First-principles data

Compound	Symmetry	System	Theory	Remark	Result	measured
Ta3Nb2C5	Immm	+1.5% biaxial strain in the (010) plane	DFT-r2SCAN	-	a-axis length 3.205 Å; unit cell dimension b 4.454 Å; unit cell dimension c 16.04 Å; mass per unit volume 11.44 g/cc; ⟨dNN⟩ 2.227 Å; distance from niobium to the closest atom in its first coordination shell 2.227 Å	-
In2AlPAs2	P3m1, trigonal	at 3 gigapascals	DFT-HSE06	-	a-axis length 4.104 Å; unit cell dimension c 20.19 Å; mass per unit volume 4.932 g/cc; ⟨dNN⟩ 2.482 Å; distance from aluminum to the closest atom in its first coordination shell 2.416 Å; distance from aluminum to the furthest atom in its first coordination sphere 2.478 Å	-
Gd2CN2O2	P-3m1, trigonal	+0.75% (0001) biaxial strain	DFT-PBEsol	-	a-axis length 3.781 Å; unit cell dimension c 8.115 Å; mass per unit volume 6.388 g/cc; ⟨dNN⟩ 1.824 Å; distance from carbon to the closest atom in its first coordination shell 1.234 Å; distance from carbon to the furthest atom in its first coordination sphere 1.234 Å	unstrained Gd2CN2O2 (P-3m1): a = 3.781 Å (powder X-ray diffraction)
stannite Cu2ZnSiTe4	I-42m	-	DFT-HSE06	-	a-axis length 5.993 Å; unit cell dimension c 11.97 Å; mass per unit volume 5.645 g/cc; ⟨dNN⟩ 2.568 Å; distance from silicon to the closest atom in its first coordination shell 2.541 Å; distance from silicon to the furthest atom in its first coordination sphere 2.541 Å	a = 5.972 Å (tetragonal), density = 5.77 g/cm³ (stannite, 300 K, X-ray)
zirconium titanium sulfide (Zr3TiS8)	R-3m, rhombohedral	at 1 gigapascals	HSE06+D3	-	a-axis length 7.168 Å; unit cell dimension c 17.71 Å; mass per unit volume 3.653 g/cc; ⟨dNN⟩ 2.477 Å; distance from zirconium to the closest atom in its first coordination shell 2.532 Å; distance from zirconium to the furthest atom in its first coordination sphere 2.545 Å	-
hafnium cobalt selenide (Hf6CoSe2)	P-62m, hexagonal	under uniaxial strain of +2.4% in the [1-100] direction	DFT-r2SCAN	-	a-axis length 7.562 Å; unit cell dimension c 3.467 Å; mass per unit volume 12.65 g/cc; ⟨dNN⟩ 2.698 Å; distance from cobalt to the closest atom in its first coordination shell 2.510 Å; distance from cobalt to the furthest atom in its first coordination sphere 2.530 Å	-
tetragonal SrSnO3	I4/mcm, tetragonal	-1.5% (001) biaxial strain	DFT-HSE06	-	a-axis length 5.590 Å; unit cell dimension c 8.306 Å; mass per unit volume 6.508 g/cc; ⟨dNN⟩ 2.147 Å; distance from oxygen to the closest atom in its first coordination shell 2.026 Å; distance from oxygen to the furthest atom in its first coordination sphere 2.076 Å	unstrained SrSnO3 (perovskite, Pnma): density = 6.434 g/cm³ (from unit-cell volume)
Ca4Ni4Si3Ge	R3, rhombohedral	+3% (0001) biaxial strain	DFT-r2SCAN	-	a-axis length 8.930 Å; unit cell dimension c 10.32 Å; mass per unit volume 3.856 g/cc; ⟨dNN⟩ 2.463 Å; distance from calcium to the closest atom in its first coordination shell 2.866 Å; distance from calcium to the furthest atom in its first coordination sphere 3.856 Å	-
OF2	I41/amd, tetragonal	at 0.5 gigapascals	r2SCAN+D3(BJ)	doubtful	a-axis length 6.921 Å; unit cell dimension c 7.256 Å; mass per unit volume 2.064 g/cc; ⟨dNN⟩ 1.417 Å; mean distance between the F site and its first-shell neighbors 1.417 Å	-
Pb2SnTi3O9	P4/mmm	-	DFT-r2SCAN	-	a-axis length 3.933 Å; unit cell dimension c 11.80 Å; mass per unit volume 7.467 g/cc; ⟨dNN⟩ 2.126 Å	-
TiNb3S4Se4	P3m1, trigonal	at 4.5 gigapascals	r2SCAN+D3(BJ)	-	a-axis length 3.354 Å; unit cell dimension c 23.75 Å; mass per unit volume 5.530 g/cc; ⟨dNN⟩ 2.484 Å; distance from titanium to the closest atom in its first coordination shell 2.395 Å; distance from titanium to the furthest atom in its first coordination sphere 2.549 Å	-
CuIn2AsSe2	I-4m2	-	DFT-r2SCAN	-	a-axis length 4.211 Å; unit cell dimension c 17.52 Å; mass per unit volume 5.623 g/cc; ⟨dNN⟩ 2.530 Å	-
niobium boride (Nb3B4)	Immm, orthorhombic	under uniaxial strain of +3.6% in the [100] direction	DFT-r2SCAN	-	a-axis length 3.257 Å; unit cell dimension b 3.269 Å; unit cell dimension c 14.03 Å; mass per unit volume 7.158 g/cc; ⟨dNN⟩ 2.080 Å; distance from boron to the closest atom in its first coordination shell 1.790 Å	Nb3B4 (Immm): a = 3.137, b = 3.305, c = 14.82 Å (diffraction, on the paper's own axes); unstrained Nb3B4 (Immm): density = 7.32 g/cm³ (X-ray)
Fe2Sn intermetallic	P-3m1, trigonal	NSP calculation	DFT-PBEsol	-	a-axis length 4.171 Å; unit cell dimension c 5.201 Å; mass per unit volume 9.765 g/cc; ⟨dNN⟩ 2.510 Å	-
SbAl4PAs4	Imm2, orthorhombic	at 4 gigapascals	DFT-r2SCAN	-	a-axis length 3.939 Å; unit cell dimension b 3.947 Å; unit cell dimension c 29.59 Å; mass per unit volume 4.045 g/cc; ⟨dNN⟩ 2.429 Å; distance from antimony to the closest atom in its first coordination shell 2.741 Å	-
zirconium titanium tungsten silicide (Zr2TiWSi4)	Pm, monoclinic	+0.75% (001) biaxial strain	DFT-r2SCAN	-	a-axis length 5.155 Å; unit cell dimension b 3.768 Å; unit cell dimension c 6.616 Å; mass per unit volume 6.807 g/cc; ⟨dNN⟩ 2.538 Å; distance from tungsten to the closest atom in its first coordination shell 2.591 Å	-